PBEsol predicts that Gd_Th in ThCaRb2Se4 (space group P2/m, No. 10) (site fraction 1/4) has an a-axis lattice constant of 7.392 Å, a b of 4.300 Å, a cell length c of 8.243 Å, a mean dopant–neighbour distance over the 6 closest atoms of 2.893 Å and a change in cell volume per atom of -0.755 %.
r²SCAN gives Pt5Cr (space group Cmmm, No. 65) an a-axis lattice constant of 3.890 Å, a b of 11.77 Å, a cell length c of 3.927 Å, a mass per unit volume of 18.99 g/cm³, an average nearest-neighbor distance of 2.725 Å and a shortest interatomic contact of 2.708 Å.
r²SCAN gives Cu4Nb5Si4 (space group I4/m, No. 87) an a-axis lattice constant of 10.18 Å and a cell length c of 3.593 Å. When Cu4Nb5Si4 (I4/m) is measured, a = 10.191, c = 3.6 Å (diffraction).
r²SCAN gives Sn2Pt5 (space group P4/mmm, No. 123) an a-axis lattice constant of 4.020 Å and a cell length c of 7.604 Å.
PBEsol predicts that ordered Zn0.5Cd0.5S0.75Se0.25 (space group Pmm2, No. 25) has an a-axis lattice constant of 3.992 Å, a b of 7.937 Å, a cell length c of 5.720 Å, a mass per unit volume of 4.863 g/cm³, an average nearest-neighbor distance of 2.400 Å and a mean bond length at the Cd site for 4-fold coordination of 2.538 Å.
r²SCAN gives Cr_Mn in rutile manganese dioxide (site fraction 1/8) an a-axis lattice constant of 4.387 Å, a cell length c of 2.865 Å, a mean dopant–neighbour distance over the 6 closest atoms of 1.891 Å and a change in cell volume per atom of 0.298 %.
r²SCAN predicts that Ag_Si in β-strontium orthosilicate (space group P2_1/c, No. 14) (site fraction 1/4) has an a-axis lattice constant of 5.777 Å, a b of 7.130 Å, a cell length c of 11.07 Å, a mean dopant–neighbour distance over the 4 closest atoms of 2.059 Å and a change in cell volume per atom of 3.956 %.
PBEsol predicts that ordered Zn0.5Hg0.5S0.5Se0.5 (space group Cm, No. 8) ((10-10) biaxial strain ε_∥ = -3%, ordered-cell indexing) has an a-axis lattice constant of 7.269 Å, a b of 3.939 Å and a cell length c of 6.485 Å.
r²SCAN predicts that Y_K in rhombohedral potassium niobate (space group R3m, No. 160) (site fraction 1/7) has an a-axis lattice constant of 5.661 Å, a cell length c of 6.939 Å, a mean dopant–neighbour distance over the 12 closest atoms of 2.763 Å and a change in cell volume per atom of -1.365 %.
r²SCAN predicts that AlCu4 (space group P2_1/m, No. 11) has an a-axis lattice constant of 4.451 Å, a b of 4.183 Å, a cell length c of 6.766 Å, a mass per unit volume of 7.835 g/cm³, an average nearest-neighbor distance of 2.546 Å and a conventional unit-cell parameter β of 108.9 degrees.
HSE06+D3 predicts that SnSSe (space group C2/c) has an a-axis lattice constant of 12.52 Å, a b of 7.459 Å, a cell length c of 6.458 Å, a mass per unit volume of 5.062 g/cm³, an average nearest-neighbor distance of 2.599 Å and a conventional unit-cell parameter β of 90.37 degrees.
r²SCAN predicts that a vanadium-for-Si substitution in 3C-silicon carbide (space group F-43m, No. 216) (6.25% V doping) has an a-axis lattice constant of 4.373 Å, a mean dopant–neighbour distance over the 4 closest atoms of 1.967 Å and a change in cell volume per atom of 1.124 %.
r²SCAN predicts that Al substituting for Sn in SnSi7 (space group P21/m) (12.5% Al) has an a-axis lattice constant of 6.855 Å, a b of 3.874 Å, a cell length c of 13.16 Å, a mean dopant–neighbour distance over the 4 closest atoms of 2.491 Å and a change in cell volume per atom of -0.681 %.
r²SCAN gives Ge substituting for Si in FeAl6Si2 (space group P-62m) (1 in 6) an a-axis lattice constant of 6.655 Å, a cell length c of 3.578 Å, a mean dopant–neighbour distance over the 9 closest atoms of 2.729 Å and a change in cell volume per atom of 0.731 %.
r²SCAN predicts that Na2HOBr (space group P2_1/m, No. 11) has an a-axis lattice constant of 6.225 Å, a b of 3.746 Å and a cell length c of 7.467 Å.
r²SCAN gives BaScV2O8 (space group P-3m1) an a-axis lattice constant of 5.591 Å and a cell length c of 7.331 Å.